First-principles data

## Sr2SiO3(CO3) [P21], start: r²SCAN
G0W0 from r2SCAN results
minimum over k of Ec(k) − Ev(k) in r2SCAN-based G0W0: 8.17 eV
energy difference between the lowest direct and fundamental quasiparticle gaps (G₀W₀, r²SCAN starting point): 0.14 eV

## Ba₂CdBi₂ [No. 72]
DFT-PBE results
magnetization M: 0.0 μB/atom

## Mn₂O₃ [No. 15]
r2SCAN+U+rVV10 results
highest magnetic moment on any atom: 3.34 μB
net magnetization: 0.00 T
lowest energy among non-FM spin configurations, referenced to FM: -32 meV per magnetic atom
measured: Mn2O3 (Pbca): ordered moment 3.3 μB (for Mn, 2 K, neutron powder diffraction)

## LuBiO₃ [No. 161]
r2SCAN+rVV10 results
mean atomic volume: 15 A^3/atom

## Li₂MgTiO₄ [No. 33]
DFT-r2SCAN results
magnetization M: 0.0 μB/atom

## Cd(OH)₂·3H₂O [No. 5]
r2SCAN+rVV10 results
formation enthalpy: -1.1 eV per atom

## La₂CdTe₄ [No. 227]
DFT-HSE06 results
computed energy gap: 0.7 eV

## Na2BiSb [P21/c]
DFT-HSE06 results
computed direct band gap: 0.79 eV

## CsNaCuS₃ [No. 5]
DFT-r2SCAN results
formation enthalpy: -0.8 eV per atom

## ZrBeB6 [Fm-3m]
DFT-PBE results
ρ_calc: 2.01 g/cm³
ΔE vs. competing phases: 2432 meV/atom
crystal binding energy relative to isolated atoms: 3.88 eV per atom
DOS at the Fermi level: 0.53 per eV per atom

## SrAgSeF [No. 129]
DFT-HSE06 results
mean atomic volume: 20 A^3/atom

## LiIrP [No. 129]
DFT-r2SCAN results
magnetization M: 0.0 μB/atom